Q: What does PBEsol give for FeNi5Pd2 in C2/m?
A: The volume is 11.8 Å³/atom.

Q: What does r²SCAN+D3(BJ) give for AlGa3I4S4 in Cm?
A: The volume is 29.5 Å³/atom.

Task: estimate the MACE-MPA-0 (machine-learned potential) result for AcCs2Te4Y in Imm2.
Answer: volume 43.5 Å³/atom

Q: What does PET-OMAD-S (machine-learned potential) give for YZrN2 in R-3m?
A: The volume is 12.8 Å³/atom.

Q: What does MACE-MPA-0 (machine-learned potential) give for Cd4MgO5 in I4/mmm?
A: The volume is 12.9 Å³/atom.

Task: estimate the r2SCAN result for MgRhZnZr in F-43m.
Answer: volume 16.8 Å³/atom

Q: What does MACE-MPA-0 (machine-learned potential) give for UGeO4 in I41/a?
A: The volume is 12.2 Å³/atom.
In the lab, it shows a volume of 12.09 Å³/atom (diffraction).

Q: What does PBEsol give for AlBiHRb in P3m1?
A: The volume is 27.4 Å³/atom.

Q: What does r2SCAN give for NbSi4Ta5 in P4/m?
A: The volume is 15.7 Å³/atom.

Q: What does PET-OMat-S (machine-learned potential) give for Au2Cd2TiZr3 in P21/m?
A: The volume is 20.5 Å³/atom.

Task: estimate the HSE06 result for CrCs2I6In in Fm-3m (remark: not the ground state).
Answer: volume 44.2 Å³/atom

Task: estimate the HSE06 result for OS5W2 in C2/m (remark: doubtful: it relaxed to a cell whose proportions differ from the given one's by over 8%).
Answer: volume 28.9 Å³/atom

Task: estimate the PBEsol result for Ca10InLi in P-1.
Answer: volume 36.6 Å³/atom

Task: estimate the PBEsol result for Cs2IrCl4Br2 in I4/mmm.
Answer: volume 30.1 Å³/atom

Q: What does HSE06 give for NbW2 in P21/m?
A: The volume is 16.4 Å³/atom.

Q: What does r2SCAN give for Fr4HfTe4 in Fmm2?
A: The volume is 53.9 Å³/atom.

Task: estimate the PET-OMat-S (machine-learned potential) result for BiMn2Pd12Sb in I4/mmm.
Answer: volume 16.1 Å³/atom

Q: What does r2SCAN give for Ge2PTi3Zr3 in P-62m?
A: The volume is 17.5 Å³/atom.

Task: estimate the r2SCAN result for CuGaIrZr in F-43m.
Answer: volume 15.5 Å³/atom

Task: estimate the r2SCAN result for Sr2CuGe2O7 in P-421m.
Answer: volume 14.9 Å³/atom

Q: What does MACE-MPA-0 (machine-learned potential) give for O5Sr2Y2 in C2/m?
A: The volume is 16.5 Å³/atom.

Task: estimate the PBEsol result for RuSn5Pb3 in P-62m.
Answer: volume 25.8 Å³/atom

Q: What does PET-OMAD-S (machine-learned potential) give for Ca3Mg4Y2 in P-3m1?
A: The volume is 29.4 Å³/atom.

Task: estimate the r2SCAN result for SrPd2Al in P63/mmc.
Answer: volume 22.1 Å³/atom

Q: What does r2SCAN give for O4TiW in I41md?
A: The volume is 10.9 Å³/atom.

Task: estimate the PBEsol result for CaAuInGa in C2/m.
Answer: volume 21.1 Å³/atom

Task: estimate the PBEsol result for Co2Cu6NiPt in Pm.
Answer: volume 11.5 Å³/atom

Task: estimate the r2SCAN result for HfNbZr3 in P-1.
Answer: volume 22.0 Å³/atom

Task: estimate the MEAM (force field) result for Co in P6/mmm.
Answer: volume 11.2 Å³/atom
Experimentally, Co (Fm-3m) has a volume of 11.13 Å³/atom (diffraction).

Q: What does SevenNet-l3i5 (machine-learned potential) give for CoMg4NiSc4 in Cmmm?
A: The volume is 20.1 Å³/atom.

Q: What does CHGNet 0.3.0 (machine-learned potential) give for FeNi4Pd in C2/m?
A: The volume is 11.7 Å³/atom.

Task: estimate the r2SCAN result for InPoRb in Cmcm.
Answer: volume 42.2 Å³/atom